Simulation summary

| Formula | Space group | Method | Remark | Result | observed |
|---|---|---|---|---|---|
| Rh2O3(II)-type indium oxide | - | HSE06 | - | calculated minimum vertical gap between the valence and conduction bands 2.53 eV; calculated energy gap including spin-orbit interaction 2.53 eV; D_calc 7.52 g/cm^3; energy above the lowest-energy combination of other phases 51 meV/atom | In2O3 (Ia-3): band gap = 2.6 eV; In2O3 (cubic, Ia-3): band gap = 2.8 eV; In2O3 (phase not stated): density = 7.179 g/cm³ (cubic) |
| lead(IV) sulfide | I4/mcm | HSE06 | - | calculated minimum vertical gap between the valence and conduction bands 1.34 eV | - |
| CuMg2O3 | C2/m | HSE06 | - | calculated minimum vertical gap between the valence and conduction bands 3.57 eV; D_calc 4.70 g/cm^3; energy above the lowest-energy combination of other phases 44 meV/atom | - |
| dysprosium orthogallate | Pnma | HSE06 | 4f levels left out | calculated minimum vertical gap between the valence and conduction bands 5.80 eV | - |
| Cs2Cu2TiSiO6 | P2/c | HSE06 | - | calculated minimum vertical gap between the valence and conduction bands 2.98 eV; calculated energy gap including spin-orbit interaction 2.73 eV | - |
| ordered Mg0.2Zn0.8S | P3m1 | HSE06 | - | calculated minimum vertical gap between the valence and conduction bands 3.45 eV | - |
| PbMg4O5 | I4/m | HSE06 | - | calculated minimum vertical gap between the valence and conduction bands 2.87 eV; calculated energy gap including spin-orbit interaction 2.34 eV; D_calc 5.64 g/cm^3; energy above the lowest-energy combination of other phases 304 meV/atom | - |
| Mg3HgS2Cl4 | C2/m | r2SCAN | - | calculated minimum vertical gap between the valence and conduction bands 3.81 eV | - |
| lithium antimonate | Pnna | HSE06 | - | calculated minimum vertical gap between the valence and conduction bands 4.35 eV | - |
| LaBe3H9 | P1 | r2SCAN | - | calculated minimum vertical gap between the valence and conduction bands 4.04 eV | - |
| olivine-type magnesium thioaluminate | - | HSE06 | - | calculated minimum vertical gap between the valence and conduction bands 4.10 eV; D_calc 2.56 g/cm^3; energy above the lowest-energy combination of other phases -32 meV/atom | band gap = 4.14 eV (single crystal, 300 K, optical energy gap) |
| Cs5SbO5 | Pna2_1 | HSE06 | - | calculated minimum vertical gap between the valence and conduction bands 2.30 eV | - |
| CaYMgTaO6 | Pc | HSE06 | - | calculated minimum vertical gap between the valence and conduction bands 6.11 eV | - |
| Bi2RuSbO6(SeO4)2 | P-31c | HSE06 | - | calculated minimum vertical gap between the valence and conduction bands 1.94 eV; calculated energy gap including spin-orbit interaction 1.93 eV | - |
| Cs8Li5Cu3Te8 | P-4m2 | HSE06+D3 | - | calculated minimum vertical gap between the valence and conduction bands 2.20 eV; calculated energy gap including spin-orbit interaction 1.85 eV; D_calc 5.20 g/cm^3; energy above the lowest-energy combination of other phases 21 meV/atom | - |
| ThTe2 | Pnma | HSE06 | - | calculated minimum vertical gap between the valence and conduction bands 0.50 eV | - |